Calculated properties

Q: What does DFT (LDA) give for Sc₂La₆SO (Fm3̄m, #225)?
A: The calculated band-gap energy is 0.00 eV.

Q: What does DFT-PBEsol give for RuSc₄ (I4/m, #87)?
A: The calculated band-gap energy is 0.00 eV.

Task: estimate the DFT-r2SCAN result for InPt₅ (C2/m, #12).
Answer: calculated band-gap energy 0.00 eV

Q: What does DD-PBE0 give for ordered Sn₀.₁Si₀.₃Ge₀.₆ (Cm, #8) (at 4 GPa)?
A: The calculated band-gap energy is 0.64 eV.

Q: What does r2SCAN+SOC give for ordered Ba₀.₅Ca₁.₅La (P4/mmm, #123)?
A: The calculated band-gap energy is 0.00 eV.

Q: What does DFT-HSE06 give for Al2BAs3 (I-4m2)?
A: The calculated band-gap energy is 1.56 eV.

Q: What does DFT (LDA) give for PbLi₂GeS₄ (I4̄2m, #121) (+2.4% uniaxial strain along [001], other dimensions held)?
A: The calculated band-gap energy is 2.05 eV.
Measurements on unstrained PbLi2GeS4 (I-42m) find a band gap of 2.41 eV.

Task: estimate the evGW0@r2SCAN result for InTlCaBr₃Cl (Cm, #8).
Answer: calculated band-gap energy 4.78 eV

Task: estimate the DFT-r2SCAN result for SnPb₂GeP₄ (I4̄, #82).
Answer: calculated band-gap energy 0.17 eV

Q: What does WC give for AlGa₂InSb₄ (P3m1, #156)?
A: The calculated band-gap energy is 0.00 eV.

Q: What does GW (G0W0 from r2SCAN) give for GaIn₂F₅ (I4mm, #107) (+2% uniaxial strain along [110])?
A: The calculated band-gap energy is 4.86 eV.

Q: What does DFT-r2SCAN give for ordered Sn₀.₂₅Ge₀.₇₅S (Pm, #6) (+2.4% biaxial strain in the (001) plane, other dimensions held)?
A: The calculated band-gap energy is 1.44 eV.
Measurements on Sn0.25Ge0.75S (Pnma) find a band gap of 1.4 eV (nanostructure, diffuse reflectance).